Calculated properties

Formula  Space group  System  Method  Remark  Result  lab value
L12 TiPd3  Pm-3m  -1.2% biaxial strain in the (111) plane  r²SCAN  -  energy relative to the unstrained cell 5.466 meV/atom; mean in-plane stress, positive in tension -5.121 GPa  -
Eu$_2$CN$_2$Cl$_2$  No. 12  -  HSE06  -  net moment 2.0 μB per atom  -
manganese telluride  No. 216  under biaxial strain of -0.75% in the (111) plane  MACE-MPA-0 (machine-learned potential)  -  volume 33 Å³ per atom  unstrained MnTe (P63/mmc): volume = 26.62 Å³/atom (diffraction)
Sb$_4$Se$_3$  No. 166  under biaxial strain of -1.5% in the (0001) plane  r²SCAN+D3(BJ)  -  volume 28 Å³ per atom  -
Pt4Cu3Al  I4/mmm  -  r²SCAN  -  theoretical band gap 0.0 eV  -
Ba$_2$Ag$_2$ZnO$_2$Se$_2$  No. 139  -  LDA  -  volume 19 Å³ per atom  -
zinc selenide  No. 136  under biaxial strain of +1.5% in the (100) plane  HSE06  -  theoretical band gap 2.3 eV  unstrained ZnSe (F-43m): band gap = 2.67 eV (300 K, direct)
C$_8$H$_{10}$ClNO  No. 2  -  rVV10  without LO-TO splitting  top optical phonon 3143 cm⁻¹  -
Ca4Cu3Zn  Pmm2  -  PBEsol  -  volume 23 Å³ per atom  -
L12 FePd$_3$  -  -2.4% uniaxial strain parallel to [110]  HSE06  -  theoretical band gap 0.0 eV  unstrained FePd3 (Pm-3m): band gap = 0 eV (a metal, no gap)
lanthanum lutetium oxide  No. 62  biaxially strained by -3.6% in the (100) plane, cell otherwise fixed  HSE06@PBE  doubtful: a single step from semilocal orbitals may not be sound here  theoretical band gap 7.5 eV  LaLuO3 (Pnma): optical gap = 5.6 eV (at an unstated temperature, on a single crystal)
KBa$_2$O$_6$I  No. 148  +1.6% uniaxial strain parallel to [11-20]  PBEsol  -  mean electron mass 0.61 electron masses  -
NbRuGe  No. 187  -  HSE06  -  theoretical band gap 0.0 eV  -
SrO  Pm-3m  at 15 GPa  r²SCAN  -  volume 13 Å³ per atom  SrO (Fm-3m) at ambient pressure: volume = 17.01 Å³/atom (diffraction)
NbTiMoTe6  P3m1  -  HSE06  -  density of states within about 0.2 eV of the Fermi level 0.339 states/eV per atom  -
CPb$_3$  No. 59  -  OFR2  doubtful: it includes the strain energy of another functional's geometry  energy of formation 0.8 eV per atom  -
ZrIn$_6$  No. 225  -  r²SCAN  -  volume 25 Å³ per atom  -
Nb$_8$Re  No. 139  -  PBEsol  -  lowest optical phonon at the zone centre (negative if imaginary) 106.2 cm⁻¹  -
K$_2$TeCl$_4$Br$_2$  No. 139  -  DD-RSH-CAM  -  theoretical smallest direct gap 4.433 eV  -
KYZnCl6  P312  -  PBEsol  -  energy of formation -1.9 eV per atom  -
Mo$_5$Ni$_4$  No. 139  +2% uniaxial strain parallel to [110]  PBEsol  -  volume 13 Å³ per atom  -
lead scandium tantalate  No. 25  -  HSE06  doubtful: it includes the strain energy of another functional's geometry  energy of formation -2.4 eV per atom  -
ZrIr$_2$Co  No. 123  under biaxial strain of -2.4% in the (100) plane  LDA  doubtful: the average over energy may be far from the value at the Fermi level itself, and can even change the other way  density of states within about 0.2 eV of the Fermi level 0.920 states/eV per atom  -
MgSnZn2O4  Pmm2  -  r²SCAN  -  lattice constant a 3.387 Å; lattice constant b 7.049 Å; lattice constant c 4.649 Å; density 5.054 g/cm³; mean distance to the nearest neighbour 2.002 Å  -